PdCo2NiSi8 in C2/m
functional: r2SCAN
density: 5.285 g cm⁻³
average nearest-neighbor distance: 2.301 angstrom
a-axis lattice constant: 12.73 angstrom
b-axis lattice constant: 3.797 angstrom
c: 6.680 angstrom
conventional-cell β: 98.88 deg

Sr2NbSnO6 in P4/mmm
functional: LDA
density: 6.185 g cm⁻³
average nearest-neighbor distance: 2.171 angstrom
a-axis lattice constant: 5.688 angstrom
c: 4.006 angstrom
⟨d⟩ from the Nb site to its 6 NNs: 2.004 angstrom

MgWO4 in Cmcm
functional: PBEsol
density: 5.683 g cm⁻³
average nearest-neighbor distance: 1.828 angstrom
a-axis lattice constant: 5.772 angstrom
b-axis lattice constant: 8.643 angstrom
c: 6.376 angstrom
⟨d⟩ from the W site to its 4 NNs: 1.792 angstrom
expt.: MgWO4 (P2/c): density 6.89 g/cm³

V2CP MAX phase in P63/mmc
functional: r2SCAN
density: 5.450 g cm⁻³
average nearest-neighbor distance: 2.155 angstrom
a-axis lattice constant: 3.070 angstrom
c: 10.82 angstrom
⟨d⟩ from the V site to its 3 NNs: 2.069 angstrom
expt.: density 5.38 g/cm³ (theoretical density from lattice parameters), a = 3.077, c = 10.91 Å (H-phase)

ferroelectric LiNbO3, started as R3c
functional: PBE
density: 4.516 g cm⁻³
average nearest-neighbor distance: 1.924 angstrom
a-axis lattice constant: 5.186 angstrom
c: 14.01 angstrom
minimum distance from Nb to any other atom: 1.885 angstrom
expt.: density 4.64 g/cm³ (trigonal 3m, single crystal), a = 5.15, c = 13.86 Å (hexagonal, single crystal)

CuFeP in P-62m
functional: PBE
density: 6.938 g cm⁻³
average nearest-neighbor distance: 2.304 angstrom
a-axis lattice constant: 6.003 angstrom
c: 3.460 angstrom
⟨d⟩ from the Fe site to its 11 NNs: 2.612 angstrom

CaCu5-type LaCu5
functional: r2SCAN
remark: doubtful: two programs disagree under PBEsol
density: 8.115 g cm⁻³

matlockite-type BaFBr
functional: PBEsol
density: 5.355 g cm⁻³
average nearest-neighbor distance: 2.882 angstrom
a-axis lattice constant: 4.455 angstrom
c: 7.381 angstrom
⟨d⟩ from the Br site to its 9 NNs: 3.390 angstrom
expt.: density 4.96 g/cm³ (291 K), a = 4.508, c = 7.441 Å (diffraction)